Li₂SrSiO₄ (lithium strontium orthosilicate) (No. 152) by HSE -> calculated least direct gap 6.68 eV
GaNb₂B₂ (No. 127) by r²SCAN -> formation energy -0.45 eV per atom
CdMgRb₂Br₆ (No. 83) by HSE06, on r2SCAN's cells -> HSE06 gap's slope with pressure 178.1 meV per GPa, slope of the HSE06 band gap with the logarithm of the volume -5.00 eV
PbKCs₂F₆ (No. 225) by r²SCAN -> largest atomic moment 0.17 μB, magnetisation 0.00 T, lead of parallel spins over the best other order -1 meV per magnetic atom
TiOS (Pmmn) by GGA-PBE -> formation energy -2.09 eV per atom
USc₂GdO₆ (No. 26) by r2SCAN+U -> volume 12.8 Å³ per atom
Ca2CoFeO6 (I4/m) by r2SCAN+U -> volume 10.7 Å³ per atom
Li3BiF6 (Cmc21) by r²SCAN -> calculated band gap 5.56 eV
Hg₂RbF₆ (No. 83) by r²SCAN -> density 5.75 g/cm³, cohesive energy 2.56 eV/atom, states at Fermi level 0.336 per eV per atom
antiperovskite ZnMn₃N (No. 221) by r²SCAN -> formation energy -0.38 eV per atom
Hf2CuAl3 (R-3m) by r²SCAN -> volume 16.4 Å³ per atom
AlCuNa₂As₂ (No. 115) by DD-r2SCANH with spin-orbit coupling -> excess of the least direct gap over the band gap by DD-r2SCANH 0.00 eV
FePd (iron palladium) (No. 141) by r²SCAN -> density 9.79 g/cm³, energy above competing phases 53 meV/atom, cohesive energy 4.45 eV/atom, states at Fermi level 0.99 per eV per atom
AuRbCl₃ (No. 12) by HSEsol -> formation energy -1.11 eV per atom
EuSn(BO3)2 (R-3) by r²SCAN -> density 5.41 g/cm³, energy above competing phases 26 meV/atom, cohesive energy 6.07 eV/atom, states at Fermi level 0.17 per eV per atom
β-manganous sulfide by r2SCAN+rVV10 fit to orders -> magnon bandwidth by the fit to orders 69 meV, Curie-Weiss temperature by the fit to orders -1455 K; vs experiment: Curie-Weiss temperature -982 K (β)
ScCaNaO₃ (No. 12) by r²SCAN -> formation energy -3.12 eV per atom
Hg₃Sr₇S₁₀ (No. 6) by r²SCAN -> calculated band gap 1.79 eV
Mn₃Rb₂Se₄ (No. 72) by r2SCAN+rVV10 -> largest atomic moment 4.20 μB, magnetisation 0.00 T, lead of parallel spins over the best other order -266 meV per magnetic atom
TaAg₃S₄ (No. 215) by r2SCAN+rVV10 -> volume 27.2 Å³ per atom
Fe₄MnB₂P (No. 140) by r²SCAN -> largest atomic moment 2.69 μB, magnetisation 1.67 T, size of the spin polarisation at Fermi level 23 %, lead of parallel spins over the best other order 25 meV per magnetic atom; vs experiment: Fe4MnB2P (alloy, tetragonal Cr5B3 type, I4/mcm): saturation moment per atom 0.9387 μB (5 K, SQUID magnetometry)
Ta₆Th₂O₁₉ (No. 176), nonmagnetic calculation by r²SCAN -> density 8.69 g/cm³, cohesive energy 7.53 eV/atom
Mn₆MgLiO₈ (No. 225) by r²SCAN -> calculated band gap 0.00 eV
Cu₄KAs₂ (No. 166) by r²SCAN -> volume 17.8 Å³ per atom